HfZr2TaSe8 (space group P2/m), -1.2% uniaxial strain along [001] / PBE+D3(BJ) / lattice constant a: 6.332 Å / lattice constant b: 3.648 Å / lattice constant c: 11.97 Å / density: 7.048 g/cm³ / mean distance to the nearest neighbour: 2.646 Å / shortest distance from Se to its first shell of neighbours: 2.611 Å
As1 Nb1 O6 Pb2 (space group Pmm2) / DFT (PBEsol) / lattice constant a: 4.024 Å / lattice constant b: 8.116 Å / lattice constant c: 4.406 Å / density: 7.825 g/cm³ / mean distance to the nearest neighbour: 1.997 Å
cubic strontium hafnate (space group Pm3̄m), at 4 GPa / DFT (PBE) / lattice constant a: 4.107 Å / density: 7.532 g/cm³ / mean distance to the nearest neighbour: 2.223 Å / shortest distance from Hf to its first shell of neighbours: 2.053 Å / longest distance from Hf to its first shell of neighbours: 2.053 Å / change in volume: -2.304 %; vs expt.: SrHfO3 (E2_1 (perovskite type), Pm-3m) at ambient pressure: a = 4.08 Å; SrHfO3 (perovskite) at ambient pressure: density 7.74 g/cm³ (from unit-cell volume)
Cu2InAlO4 (space group P-3m1) / DFT (PBE) / lattice constant a: 3.104 Å / lattice constant c: 11.65 Å / density: 5.690 g/cm³ / mean distance to the nearest neighbour: 1.917 Å
Si2 Ti1 Zr1 (space group Pmn2₁) / DFT (PBEsol) / lattice constant a: 3.702 Å / lattice constant b: 6.697 Å / lattice constant c: 5.139 Å / density: 5.090 g/cm³ / mean distance to the nearest neighbour: 2.526 Å / shortest distance from Si to its first shell of neighbours: 2.428 Å
Co1 Rh1 (space group P6̄m2) / DFT (PBEsol) / lattice constant a: 2.619 Å / lattice constant c: 4.141 Å / density: 10.92 g/cm³ / mean distance to the nearest neighbour: 2.564 Å / shortest distance from Rh to its first shell of neighbours: 2.564 Å / longest distance from Rh to its first shell of neighbours: 2.619 Å
beta-copper gallium oxide, -1.5% biaxial strain in the (100) plane / DFT (PBEsol) / lattice constant a: 5.442 Å / lattice constant b: 6.348 Å / lattice constant c: 5.342 Å / density: 5.948 g/cm³ / mean distance to the nearest neighbour: 1.872 Å / shortest distance from O to its first shell of neighbours: 1.850 Å; vs expt.: CuGaO2 (Pna21): a = 5.46, b = 6.61, c = 5.274 Å (293 K, diffraction, on the paper's own axes); unstrained CuGaO2 (R-3m): density 6.034 g/cm³ (X-ray)
Hf1 Mo3 N6 Ti2 (space group P3m1) / DFT (PBE) / lattice constant a: 3.048 Å / lattice constant c: 15.26 Å / density: 8.739 g/cm³ / mean distance to the nearest neighbour: 2.149 Å
B3 In1 P4 (space group R3m), at 3 GPa / DFT (PBE) / lattice constant a: 3.151 Å / lattice constant c: 39.69 Å / density: 3.958 g/cm³ / mean distance to the nearest neighbour: 2.026 Å / mean distance from the P site to its first shell of neighbours: 1.939 Å
Ga2 In1 O6 Sc1 (space group R3), +1.5% biaxial strain in the (0001) plane / DFT (r2SCAN) / lattice constant a: 5.304 Å / lattice constant c: 13.63 Å / density: 5.930 g/cm³ / mean distance to the nearest neighbour: 1.987 Å / shortest distance from In to its first shell of neighbours: 2.131 Å / longest distance from In to its first shell of neighbours: 2.264 Å
PbReS2Se2 (space group P3m1) / rev-vdW-DF2 / lattice constant a: 3.671 Å / lattice constant c: 11.65 Å / density: 7.518 g/cm³ / mean distance to the nearest neighbour: 2.588 Å / shortest distance from S to its first shell of neighbours: 2.382 Å / longest distance from S to its first shell of neighbours: 2.674 Å
θ-alumina, at 2.5 GPa / DFT (PBEsol) / lattice constant a: 11.79 Å / lattice constant b: 2.919 Å / lattice constant c: 5.638 Å / density: 3.600 g/cm³ / mean distance to the nearest neighbour: 1.793 Å / shortest distance from O to its first shell of neighbours: 1.764 Å; vs expt.: Al2O3 (C2/m): a = 11.854, b = 2.904, c = 5.622 Å (neutron powder diffraction, on the paper's own axes); Al2O3 (θ, C2/m) at ambient pressure: density 3.56 g/cm³ (293 K)
Cd1 S5 Zn4 (space group R3m), +0.75% uniaxial strain along [0001] / DFT (PBEsol) / lattice constant a: 3.834 Å / lattice constant c: 47.95 Å / density: 4.360 g/cm³ / mean distance to the nearest neighbour: 2.342 Å / shortest distance from Cd to its first shell of neighbours: 2.471 Å / longest distance from Cd to its first shell of neighbours: 2.515 Å
Ag1 Al4 Co2 Ni1 (space group Pmmm), -1.5% uniaxial strain along [100] / DFT (PBEsol) / lattice constant a: 2.834 Å / lattice constant b: 5.774 Å / lattice constant c: 6.106 Å / density: 6.521 g/cm³ / mean distance to the nearest neighbour: 2.476 Å / shortest distance from Al to its first shell of neighbours: 2.415 Å
Ge7 Si1 (space group P3m1) / DFT (PBEsol) / lattice constant a: 3.989 Å / lattice constant c: 13.08 Å / density: 4.941 g/cm³ / mean distance to the nearest neighbour: 2.440 Å / shortest distance from Ge to its first shell of neighbours: 2.425 Å / longest distance from Ge to its first shell of neighbours: 2.475 Å
Bi1 P1 Pb1 Sn1 (space group R3m), at 2 GPa / DFT (PBE) / lattice constant a: 4.809 Å / lattice constant c: 19.31 Å / density: 7.289 g/cm³ / mean distance to the nearest neighbour: 2.789 Å / shortest distance from Sn to its first shell of neighbours: 2.808 Å / longest distance from Sn to its first shell of neighbours: 3.007 Å
Cr1 Sb5 Zr10 (space group I422), -1% uniaxial strain along [110] / DFT (PBEsol) / lattice constant a: 11.03 Å / lattice constant c: 5.502 Å / density: 7.805 g/cm³ / mean distance to the nearest neighbour: 2.823 Å / shortest distance from Sb to its first shell of neighbours: 2.751 Å / longest distance from Sb to its first shell of neighbours: 3.269 Å
F6 Hf3 Mn1 O4 (space group Fm3̄m) / PBE+U / lattice constant a: 10.77 Å
Al8 Mn4 Ti1 (space group I4/mmm) / DFT (PBE) / lattice constant a: 8.627 Å / lattice constant c: 4.877 Å / density: 4.424 g/cm³ / mean distance to the nearest neighbour: 2.537 Å / shortest distance from Mn to its first shell of neighbours: 2.439 Å / longest distance from Mn to its first shell of neighbours: 2.584 Å
Mn1 Pb1 Sc4 (space group F4̄3m) / DFT (PBE) / lattice constant a: 12.95 Å
N3 Nb1 Ti1 Zr1 (space group Imm2) / DFT (PBEsol) / lattice constant a: 3.095 Å / lattice constant b: 4.391 Å / lattice constant c: 9.329 Å / density: 7.178 g/cm³ / mean distance to the nearest neighbour: 2.157 Å
Au4 Br2 Cl1 N3 (space group C2) / DFT (r2SCAN) / lattice constant a: 11.46 Å / lattice constant b: 5.229 Å / lattice constant c: 8.206 Å / density: 8.580 g/cm³ / β of the conventional cell: 126.2 ° / longest distance from N to its first shell of neighbours: 2.078 Å
WTiO4 (space group Cmmm), +2.25% uniaxial strain along [001] / DFT (LDA) / lattice constant a: 6.529 Å / lattice constant b: 6.739 Å / lattice constant c: 2.878 Å / density: 7.754 g/cm³ / mean distance to the nearest neighbour: 1.954 Å / shortest distance from W to its first shell of neighbours: 1.940 Å
HfTiSe4 (space group P-3m1), +1% uniaxial strain along [11-20] / r2SCAN+D3(BJ) / lattice constant a: 3.656 Å / lattice constant c: 12.18 Å / density: 6.349 g/cm³ / mean distance to the nearest neighbour: 2.605 Å / shortest distance from Se to its first shell of neighbours: 2.569 Å / longest distance from Se to its first shell of neighbours: 2.648 Å
Hf1 O8 Zr3 (space group P4/mmm), at 4.5 GPa / DFT (r2SCAN) / lattice constant a: 3.573 Å / lattice constant c: 10.11 Å / density: 7.466 g/cm³ / mean distance to the nearest neighbour: 2.187 Å / shortest distance from Hf to its first shell of neighbours: 2.182 Å / longest distance from Hf to its first shell of neighbours: 2.182 Å
Cu4 Ga3 In1 O8 (space group P3̄m1) / DFT (PBEsol) / lattice constant a: 3.052 Å / lattice constant c: 23.01 Å / density: 6.316 g/cm³ / mean distance to the nearest neighbour: 1.891 Å / shortest distance from O to its first shell of neighbours: 1.835 Å / longest distance from O to its first shell of neighbours: 2.018 Å
Ba2Mn3F10 (space group C2/m) / PBE+U / lattice constant a: 19.29 Å / lattice constant b: 6.324 Å / lattice constant c: 8.036 Å / β of the conventional cell: 110.8 °
monoclinic Ni₄B₃, +2% biaxial strain in the (001) plane / DFT (LDA) / lattice constant a: 6.386 Å / lattice constant b: 4.884 Å / lattice constant c: 7.574 Å / density: 7.688 g/cm³ / mean distance to the nearest neighbour: 1.955 Å / shortest distance from Ni to its first shell of neighbours: 2.004 Å; vs expt.: Ni4B3 (C2/c): a = 6.428, b = 4.88, c = 7.819 Å (crystal structure refinement, on the paper's own axes); unstrained Ni4B3 (monoclinic, C2/c): density 7.43 g/cm³ (theoretical density from lattice)
Cu2 Sc1 V1 (space group P4/mmm) / DFT (PBEsol) / lattice constant a: 3.095 Å / lattice constant c: 6.085 Å / density: 6.350 g/cm³ / mean distance to the nearest neighbour: 2.611 Å
Be5 Pd1 (space group F4̄3m) / DFT (PBE) / lattice constant a: 5.990 Å / density: 4.682 g/cm³ / mean distance to the nearest neighbour: 2.237 Å / shortest distance from Be to its first shell of neighbours: 2.114 Å / longest distance from Be to its first shell of neighbours: 2.594 Å; vs expt.: a = 5.98 Å (C15, ordered); Be5 Pd1 (phase not stated): density 4.67 g/cm³ (X-ray density)
ScYO3 (space group R3c) / DFT (r2SCAN) / lattice constant a: 5.571 Å / lattice constant c: 14.41 Å / density: 4.678 g/cm³ / mean distance to the nearest neighbour: 2.105 Å / shortest distance from O to its first shell of neighbours: 2.072 Å / longest distance from O to its first shell of neighbours: 2.358 Å; vs expt.: ScYO3 (perovskite, Pnma): density 4.931 g/cm³ (from unit-cell volume)
Bi2Te2Se (space group R-3m), -2% biaxial strain in the (0001) plane / PBE+D3(BJ) / lattice constant a: 4.212 Å / lattice constant c: 30.40 Å / density: 8.022 g/cm³ / mean distance to the nearest neighbour: 3.042 Å / shortest distance from Te to its first shell of neighbours: 3.035 Å / longest distance from Te to its first shell of neighbours: 3.035 Å; vs expt.: unstrained Bi2Te2Se (kawazulite, R-3m): density 8.08 g/cm³ (calculated from X-ray cell); unstrained Bi2Te2Se (tetradymite type, R-3m): a = 4.28, c = 29.86 Å (hexagonal axes)